trigonal MoSSe (space group No. 164), -4.5% biaxial strain in the (0001) plane; PBE+D3(BJ) (remark: without LO-TO splitting); highest phonon wavenumber at q = 0 (without LO–TO splitting) 456 cm⁻¹; vs experiment: MoSSe (Janus 2H-type monolayer, P3m1): highest zone-centre phonon 441 cm⁻¹ (monolayer, 298 K, Raman)
monoclinic ordered Ta0.6Nb0.4C (space group No. 12), -2.4% biaxial strain in the (010) plane; PBEsol; electronic DOS in a window of about ±0.2 eV centered on the Fermi energy 0.316 states/eV per atom; total energy per atom referenced to zero strain 29.40 meV/atom; mean in-plane stress σ∥ (positive = tensile) -18.03 GPa
BAl3As4 (space group Amm2), -1.5% biaxial strain in the (100) plane; GLLB-SC; directionally averaged hole effective mass (harmonic mean) 0.298 mₑ
cubic ordered CsI0.5Br0.5 (space group No. 225), +1.6% biaxial strain in the (001) plane, other dimensions held; PBEsol; static k value 9.8
orthorhombic yttrium cobalt oxide Y2CoO4 (space group No. 64); PBE+U; calculated band gap on the k-point mesh, which may exceed the true gap (0 if below 0.1 eV) 2.28 eV
orthorhombic As3N5 (space group No. 44); PBEsol; directionally averaged hole effective mass (harmonic mean) 1.413 mₑ
AuCuV2Se4 (space group P-6m2), at 15 GPa; r2SCAN; calculated Eg 0.00 eV
CaBe2N2 (space group P-3m1); PBEsol; directionally averaged hole effective mass (harmonic mean) 0.550 mₑ; GH 146.1 GPa; Young's modulus E in the Hill approximation 338.4 GPa; second-order elastic constant C11 325.1 GPa; second-order elastic constant C12 55.13 GPa
orthorhombic barium zirconium titanium oxide Ba3ZrTi2O9 (space group No. 25); PBEsol; me* 0.71 mₑ
trigonal BaSr2Ti2SnO9 (space group No. 156), +1% biaxial strain in the (11-20) plane; rSCAN; me* 1.42 mₑ
platinum sulfide PtS2, nanosheet; HSE06; conduction band minimum below the vacuum level 4.33 eV
ZrSc3N4 (space group Pm-3m); PET-OMAD-S (machine-learned potential); cell volume per atom 11.3 Å^3/atom